DFT results

At the PBEsol level, Pb3MgSnS5 in I4mm (+1% biaxial strain in the (100) plane) shows a directionally averaged hole effective mass (harmonic mean) of 0.223 m₀, an E(ε) − E(0) of 1.350 meV/atom and an average in-plane normal stress (+ tensile, − compressive) of 0.922 GPa.
At the PBEsol level, PbGe2Se3 in #164 (+1.6% biaxial strain parallel to (0001), zero out-of-plane strain) shows an E(ε) − E(0) of 4.768 meV/atom and an average in-plane normal stress (+ tensile, − compressive) of 2.047 GPa.
According to rev-vdW-DF2, PbGeO2 in Cm (at 1 GPa) has a lattice parameter a of 4.938 Å, a length of lattice vector b of 4.825 Å, a length of lattice vector c of 11.37 Å, a volumetric mass density of 7.652 g/cc, a mean NN distance of 2.002 Å and a shortest Ge–neighbor distance in the first coordination shell of 1.905 Å.
At the PET-MAD-S 1.6 (machine-learned potential) level, ε-FeSi in P213 (+2% biaxial strain in the (111) plane) (remark: without LO-TO splitting) shows a maximum zone-center phonon frequency (no LO-TO splitting) of 460 cm^-1. Experimentally, unstrained FeSi (cubic B20, P213) has a highest zone-centre phonon of 436 cm⁻¹ (Raman scattering).
At the PBEsol level, Ta3N5 in Cmcm (-3% biaxial strain in the (001) plane) shows an effective mass of electrons of 0.33 m₀.
At the PBE level, GeSi2O6 in C222 (+0.5% uniaxial strain along [100]) shows a computed band gap of 4.8 eV.
At the LDA level, MnTiAsBi in #156 shows a computed band gap of 0.0 eV.
At the PBEsol level, CsTlIF2 in Imm2 shows a directionally averaged hole effective mass (harmonic mean) of 0.647 m₀.
According to CHGNet 0.3.0 (machine-learned potential), K2Hg3Ge2S8 in C2 (-1.5% uniaxial strain along [100]) has an E(ε) − E(0) of 0.189 meV/atom and a uniaxial stress (tension positive) of -0.126 GPa.
According to LDA, TiTaRu2 in #123 has a mean density of states in a window of roughly ±0.2 eV centred on EF of 0.785 states/eV per atom and an average Fermi velocity of 3.456 10⁵ m/s.
At the GW (G0W0 from PBE) level, CaF2 in Fm-3m shows a computed smallest valence-to-conduction band gap at the same k-point of 10.93 eV. As measured, it has a smallest direct gap of 11.7 eV (fluorite, single crystal, Γ15-Γ1 interband transition, above exciton peak, reflection spectra).
According to PET-MAD-S 1.6 (machine-learned potential), TaVRe in #74 (-1% [001] uniaxial strain) has a volume per atom of 16 Å3/atom.
At the rev-vdW-DF2+U level, SrAl4 in #139 shows a volume per atom of 22 Å3/atom.
According to Stillinger-Weber (force field), wurtzite CdS in P63mc (-1% biaxial strain in the (10-10) plane) (remark: without LO-TO splitting) has a maximum zone-center phonon frequency (no LO-TO splitting) of 388 cm^-1. Experimentally, CdS (F-43m) has a highest zone-centre phonon of 246 cm⁻¹ (film, 4.1 nm, 100 K, in situ resonant Raman).
At the r2SCAN level, In4B4As3Sb5 in #25 (-1.5% [100] uniaxial strain) shows a mean density of states in a window of roughly ±0.4 eV centred on EF of 0.157 states/eV per atom, an E(ε) − E(0) of 1.286 meV/atom and a uniaxial stress (tension positive) of -1.032 GPa.
At the PBEsol level, barium indium niobate in #123 (+3% biaxial strain parallel to (001)) (remark: without LO-TO splitting) shows a maximum zone-center phonon frequency (no LO-TO splitting) of 772 cm^-1.
At the LDA level, ordered Ge0.5Si0.5CrTe3 in #146 (shear strain of +2.25% between the [1-100] and [11-20] directions) shows a net magnetic moment μ of 0.6 μ_B/atom.
At the SevenNet-0 (machine-learned potential) level, BaHfFe2Si2 in #99 (-0.8% biaxial strain parallel to (100)) shows an E(ε) − E(0) of 0.882 meV/atom and an average in-plane normal stress (+ tensile, − compressive) of -0.893 GPa.
At the PBE level, SrBaZr2O6 in Amm2 shows a volume per atom of 15 Å3/atom.
At the PBEsol level, GeSi2N4 in Pm shows a directionally averaged hole effective mass (harmonic mean) of 1.192 m₀.
At the PBE level, La2YLuO6 in #156 shows a lowest zone-center optical phonon frequency (negative if imaginary) of 60.83 cm^-1, a direction-averaged optical dielectric constant of 4.560, a static refractive index n(0) averaged over directions of 2.135 and a birefringence n∥ − n⊥ relative to the optic axis of -0.021.
According to AM05, a two-dimensional crystal of ordered SnS1.5Se0.5 (remark: doubtful) has an electron affinity (EA) of 5.1 eV.
At the PBE+D3(BJ) level, TiReSe4 in #187 (under 1.5 GPa) shows a mean density of states in a window of roughly ±0.2 eV centred on EF of 0.707 states/eV per atom, a spin polarization near EF of 22.98 % and a maximum local spin moment of 0.246 μ_B.
At the PET-OMat-S (machine-learned potential) level, β-cristobalite silica in #227 (+3.6% [001] uniaxial strain) shows a volume per atom of 17 Å3/atom. In experiments on unstrained SiO2 (Fd-3m), the volume is 15.04 Å³/atom (diffraction).
At the TPSS level, TlGeI3 in #221 shows a directionally averaged hole effective mass (harmonic mean) of 0.042 m₀.
According to PBE, MnFe2Pt2Ni7 in #47 has a volume per atom of 12 Å3/atom.
At the r²SCAN+rVV10 level, Tl2Y2S3O in #6 (-2% biaxial strain parallel to (001)) shows an effective mass of electrons of 0.62 m₀.
According to PBE, double perovskite LiLa2RuO6 (+0.75% [010] uniaxial strain) (remark: not the ground state) has a maximum local spin moment of 1.475 μ_B, an E(ε) − E(0) of 0.164 meV/atom and a uniaxial stress (tension positive) of 0.541 GPa. As measured, unstrained LiLa2RuO6 (P21/c) has an ordered moment of 2.2 μB (for Ru, give or take 0.2, by neutron diffraction).
According to HSE06, Ti2NbVS8 in #47 (shear strain of +4.5% between the [010] and [100] directions) has a computed band gap of 0.0 eV.
At the CHGNet 0.3.0 (machine-learned potential) level, 4H-Si in P63/mmc shows a volume per atom of 20 Å3/atom. In experiments on Si (Fd-3m), the volume is 20.02 Å³/atom (298 K, diffraction).
At the PBEsol level, K2MgO2 in #71 shows a volumetric mass density of 2.493 g/cc, a mean NN distance of 2.264 Å, a lattice parameter a of 3.092 Å, a length of lattice vector b of 5.255 Å, a length of lattice vector c of 11.03 Å and a mean distance d_avg of the 4 nearest atoms from the Mg site of 2.060 Å.
According to GFN1-xTB (tight binding), NbMoSe4 in P-6m2 (+0.75% biaxial strain in the (0001) plane) (remark: doubtful: it relaxed to a cell whose proportions differ from the given one's by over 8%) has a volume per atom of 19 Å3/atom.